DFT results

Ir₂RhNiAl₄ (P4mm, no. 99), (001) plane strained biaxially by +2.25%, remaining dimensions unchanged by GGA-PBE → calculated band gap 0.0 eV
GaSbAs₂ (R3m, no. 160) by GGA-PBEsol (remark: without LO-TO splitting) → ω_max(Γ) 224 cm-1
brownmillerite barium indium oxide by GGA-PBE → calculated minimum direct band gap 0.894 eV; vs experiment: optical gap 2.94 eV (at an unstated temperature, by diffuse reflectance spectroscopy, on a polycrystal)
ordered Sn₁.₅Ge₀.₅SiN₄ (Pm, no. 6), (001) in-plane biaxial strain of -1.2% by GGA-PBEsol (remark: doubtful) → harmonic mean of the directional hole effective masses 1.939 m₀
rutile TiO2 (P42/mnm), at 2.5 GPa by HSEsol → calculated minimum direct band gap 3.229 eV; vs experiment: TiO2 (rutile, P42/mnm) at ambient pressure: smallest direct gap 3.2 eV
InGaAlSb3 (P3m1) by PW91 → volume per atom 33 Å^3/atom
fcc gold by WC → D(E) averaged from about 0.2 eV below to about 0.2 eV above E_F 0.283 states/eV per atom, avg. Fermi velocity v_F 13.39 10⁵ m/s
LiMnPO4 (I-4) by PW91 → largest local magnetic moment (spin contribution) 4.558 μB, ΔE relative to Pnma 34.01 meV atom⁻¹; vs experiment: LiMnPO4 (olivine, Pnma): ordered moment 4.29 μB (for Mn)
BaGaBO₃Cl₂ (P6₃/m, no. 176) by SevenNet-l3i5+D3(BJ) (machine-learned potential) → formation energy -2.3 eV per atom
BaCaGa4O8 (Imm2), +1% biaxial strain in the (001) plane by PET-OMAD-S (machine-learned potential) → volume per atom 14 Å^3/atom; vs experiment: unstrained BaCaGa4O8 (Imm2): volume 14.01 Å³/atom (293 K, diffraction)
WCo₂Al (P4/mmm, no. 123) by LDA → D(E) averaged from about 0.2 eV below to about 0.2 eV above E_F 0.453 states/eV per atom, avg. Fermi velocity v_F 4.005 10⁵ m/s
cubic GeTe (Fm-3m) by GGA-PBE → volume per atom 27 Å^3/atom; vs experiment: volume 27.16 Å³/atom (diffraction)
Ba₂LaAsO₆ (C2/m, no. 12), keeping the Ba₂LaSbO₆ lattice by HSE → calculated band gap 4.7 eV
3R-indium(II) selenide by LDA → volume per atom 28 Å^3/atom
ordered Mo₀.₂₅W₀.₇₅O₂, 2D sheet by HSEsol → valence band maximum below the vacuum level 7.1 eV
NbMoS₃Se (P3m1, no. 156), at 6 gigapascals by optB88-vdW (remark: doubtful) → D(E) averaged from about 0.4 eV below to about 0.4 eV above E_F 0.364 states/eV per atom
LaSc3B4O12 (R32), on the lattice of LaFe3B4O12 by HSEsol → calculated minimum direct band gap 6.804 eV
GaB₅N₃Sb₃ (C2, no. 5) by r²SCAN+rVV10 → effective mass of electrons 0.54 m₀
PtCu₅ (C2/m, no. 12), uniaxial strain ε = +1% along [001] by r²SCAN → volume per atom 12 Å^3/atom
KLiH2Te2 (Pm), -1.6% uniaxial strain along [001] by GGA-PBE → harmonic mean of the directional hole effective masses 0.788 m₀, E_strain 0.418 meV atom⁻¹, uniaxial stress σ (positive in tension) -0.257 GPa
TaW3C2N2 (Pmm2), -1% biaxial strain in the (001) plane by GGA-PBEsol → D(E) averaged from about 0.2 eV below to about 0.2 eV above E_F 0.207 states/eV per atom, E_strain 6.181 meV atom⁻¹, mean in-plane normal stress in the tension-positive convention -9.525 GPa
Sn₃Si₂C (I-4m2, no. 119) by LDA → lowest q = 0 optical phonon frequency ν_opt (minus sign if imaginary) 58.10 cm-1
NbW₃S₄Se₄ (Pm, no. 6), uniaxial strain ε = -0.75% along [010] by PBE+D3(BJ) → volume per atom 19 Å^3/atom
dicesium trisulfide (Cmc2₁, no. 36) by r²SCAN → calculated minimum direct band gap 1.743 eV
Ba₂ZrSnO₆ (P4/mmm, no. 123) by WC (remark: doubtful: it includes the strain energy of another functional's geometry) → formation energy -2.8 eV per atom
Sr₂TiSnO₆ (P4/m, no. 83), (110) in-plane biaxial strain of -1.5% by rev-vdW-DF2 → harmonic mean of the directional hole effective masses 1.134 m₀
Ag₄CuAuIn₂ (Pmm2, no. 25) by r²SCAN → formation energy 0.0 eV per atom
Li₂PdH₄ (I4/mmm, no. 139), (001) in-plane biaxial strain of +3% by MACE-MPA-0 (machine-learned potential) → volume per atom 10 Å^3/atom
TaNb₂C₃ (R32, no. 155) by GGA-PBEsol → D(E) averaged from about 0.2 eV below to about 0.2 eV above E_F 0.798 states/eV per atom
TiRu (P-6m2) by revPBE → D(E) averaged from about 0.2 eV below to about 0.2 eV above E_F 0.971 states/eV per atom, avg. Fermi velocity v_F 3.822 10⁵ m/s
ScCrC₂ (Cmcm, no. 63) by GGA-PBE → net magnetic moment μ 0.0 μB/atom
AlInO3 (R3c) by MACE-MPA-0 (machine-learned potential) → Hill shear modulus 91.25 GPa, VRH-averaged elastic modulus E 231.6 GPa, single-crystal elastic constant C11 344.3 GPa, single-crystal elastic constant C12 148.3 GPa, single-crystal elastic constant C13 84.71 GPa, single-crystal elastic constant C33 231.5 GPa